DFT results

ordered GaP0.375As0.375Sb0.25 in No. 6; GFN1-xTB (tight binding); average volume per atom 24.6 A^3/atom
YAlSe3 in No. 155, -1% biaxial strain parallel to (0001); PBEsol; relative change in the (0001) interplanar spacing 1.054 %
L10 FeNi in No. 123; r²SCAN (remark: doubtful: it includes the strain energy of another functional's geometry); energy relative to the CuPt-type phase -109.2 meV/atom
Sr2HfZrO6 in Amm2; PBEsol; volumetric mass density 6.430 g/cm^3; mean nearest-neighbour distance 2.158 angstrom; unit-cell parameter a 8.222 angstrom; b 5.810 angstrom; c 5.849 angstrom; average of the 4 shortest interatomic distances from the Zr site 2.050 angstrom
Ta2NbWO8 in Imm2, -1.6% biaxial strain in the (001) plane; r²SCAN; average DOS within approximately ±0.4 eV of the Fermi level 0.304 states/eV per atom
GaAl2 in No. 164; MACE-MPA-0 (machine-learned potential); average volume per atom 17.1 A^3/atom
InGaAl2O6 in R3; PBEsol; low-frequency dielectric constant 12.6
ordered In0.75Ga0.25Se in No. 6, -3.6% [100] uniaxial strain; PBE+D3(BJ); computed band gap Eg 0.53 eV
ordered W0.5Mo0.5S2 in No. 187, +0.5% biaxial strain parallel to (0001); PBE0@PBE; computed lowest direct bandgap 2.860 eV [measured: unstrained W0.5Mo0.5S2 (alloy, 2H, P63/mmc): smallest direct gap 1.94 eV (80 K, reflectance spectroscopy)]
Ta6Mn16Si7 in R-3m; PBE; average volume per atom 12.6 A^3/atom
Cd3Mg3S5Te in No. 156; PBEsol; average volume per atom 25.0 A^3/atom
ScAlO3 in R3c, -1.6% biaxial strain in the (0001) plane; PBEsol; computed band gap Eg 4.92 eV